DFT results

Q: What does r2SCAN give for In3Ga3AsP5 [Cm, monoclinic] (remark: doubtful: it includes the strain energy of another functional's geometry)?
A: The energy of mixing from InGaAs2 and InGaP2 in the R3m structure is 10.55 meV/atom.

Task: estimate the WC result for a (0001)-oriented A-La2O3 surface (12.1 Å thick film).
Answer: electron affinity 1.4 eV
Experiment gives La2O3 (P-3m1) an electron affinity of 1.9 eV.

Task: estimate the PBEsol result for a (110)-oriented KHg2 surface [Imma, orthorhombic] (6.5 Å thick film) (remark: doubtful).
Answer: density of states within about 0.2 eV of the Fermi level 0.532 states/eV per atom

Q: What does PBEsol give for TaAs [I41md, tetragonal]?
A: The lattice constant a is 3.432 Å, the lattice constant c is 11.60 Å, the density is 12.44 g/cm³, the mean distance to the nearest neighbour is 2.596 Å and the shortest distance between two atoms is 2.596 Å.
As measured, it has a = 3.436, c = 11.644 Å.

Task: estimate the r2SCAN result for a neutral Si vacancy in ZrGe3Si2N8 [R-3m] (28-atom cell, from the pure elements) (remark: doubtful: it includes the strain energy of another functional's geometry).
Answer: defect formation energy 10.3 eV

Task: estimate the HSE03 result for a (110)-oriented chalcopyrite CuInS2 surface (5.8 Å thick film).
Answer: computed smallest direct gap 1.828 eV
Experiment gives bulk CuInS2 (chalcopyrite, I-42d) a band gap of 1.53 eV (single crystal, 300 K, spectroscopic ellipsometry).

Q: What does r2SCAN give for a (101)-oriented PbFCl-type ZrOS surface (9.3 Å thick film)?
A: The ionization energy is 5.6 eV.

Task: estimate the PBEsol result for a (111)-oriented CoAl3 surface [Pm-3m, cubic] (13.0 Å thick film).
Answer: mean distance to the nearest neighbour 2.566 Å, distance between the film's outermost nuclei 11.11 Å and shortest distance between two atoms 2.497 Å